Computed values

When Sc4ZrN5 in Immm is calculated with r²SCAN, the λ⟨ω²⟩ is 749 meV² and the logarithmic average phonon frequency ω_log in r2SCAN is 45.8 meV.

We ran AMSET without the carriers' screening of phonons (r²SCAN's bands fitted to HSE06's, with spin-orbit coupling) on mercury cadmium sulfide (HgCd2S3) in Cc, #9 and found that its POP share of the total electron scattering rate at 600 K (pure crystal) is 95 %, its n-type power factor anisotropy at 600 K (AMSET, best-axis peak over worst-axis value at the same doping) is 1.0, its AMSET power factor at 600 K and optimal electron doping along the most favourable axis is 3.1 μW/(cm K²), its σ (AMSET, ne = 10¹⁹ cm⁻³, T = 600 K) is 117 S/cm and its AMSET carrier mobility at an n-type doping level of 10¹⁹ cm⁻³ and T = 600 K is 73 cm²/(V s).

We ran the Boltzmann equation for a metal (r²SCAN, scaled by Ziman's formula, with PBEsol's spin-orbit correction) on L11 PtCu in R-3m and found that its phonon-limited resistivity at 77 K from the Ziman formula (r2SCAN, including any spin-orbit correction) is 0.73 uOhm cm.

We ran r²SCAN on CuGaSSe in Cc, #9 and found that its bulk elastic modulus is 77 GPa.

We ran r²SCAN on the Mn-Fe-Sn compound MnFe6Sn in Cmmm, #65 and found that its ρ_calc is 7.90 g cm⁻³, its energy relative to competing phases is 137 meV/atom, its cohesive energy of the solid is 4.19 eV per atom and its density of states at the Fermi level is 0.57 per eV per atom.

Experimentally, Sr3NiIrO6 (R-3c) has an ordered moment of 1.5 μB (rhombohedral chain structure (K4CdCl6-type), for Ni, 2 K, neutron powder diffraction). We ran r²SCAN on strontium nickel iridium oxide (Sr3NiIrO6) in R-3c, #167 (remark: the magnetic order is undecided) and found that its maximum on-site magnetic moment is 1.62 μ_B and its magnetization is 0.00 T.

We ran r²SCAN on the (11-22) surface of VFe4Co in P3m1 and found that its surface energy σ is 2.80 J/m2.

We ran r²SCAN on the (102) surface of Y4PtTe in Pnma (remark: perhaps lowered by a distortion) and found that its surface energy σ is 0.77 J/m2.

We ran r²SCAN on a (10-11) slab of magnesium manganese arsenide (MgMn2As2) in P-3m1, #164 and found that its surface energy σ is 0.63 J/m2.

When Hf2GaC in P63/mmc is calculated with PBEsol with the coupling to phonons, the γ is 3.23 mJ/(mol K²).

When a (010) slab of mercury tungsten oxide (Hg2WO4) in C2/c, #15 is calculated with r²SCAN, the ionisation energy is 7.09 eV.

We ran r²SCAN+rVV10 on K2Te3 in Cmc21 and found that its magnetization M is 0.00 Bohr magnetons per atom.

When yavapaiite-type BaGe(PO4)2 in C2/m (temperature: 300) is calculated with r²SCAN+U, the r²SCAN+U Boltzmann transport lattice thermal conductivity κ_lat along [001] at 300 K is 2.38 W/(m K).

When magnesium boride (MgB6) in Pm-3m, #221 (gap: own, wavelength: 365, period: 100, width: 30, height: 150) is calculated with Meep, on r²SCAN, the ER of the wire-grid polarizer (WGP) at 365 nm is 13.6 dB and the wire grid polarizer transmission (365 nm) is 75 %.

We ran r²SCAN on Sc4Bi3Se in Cmmm and found that its V/N is 25.5 Å^3/atom.

We ran r²SCAN+rVV10 on strontium aluminum oxide (Sr3Al2O6) in I4/mmm, #139 and found that its V/N is 12.8 Å^3/atom.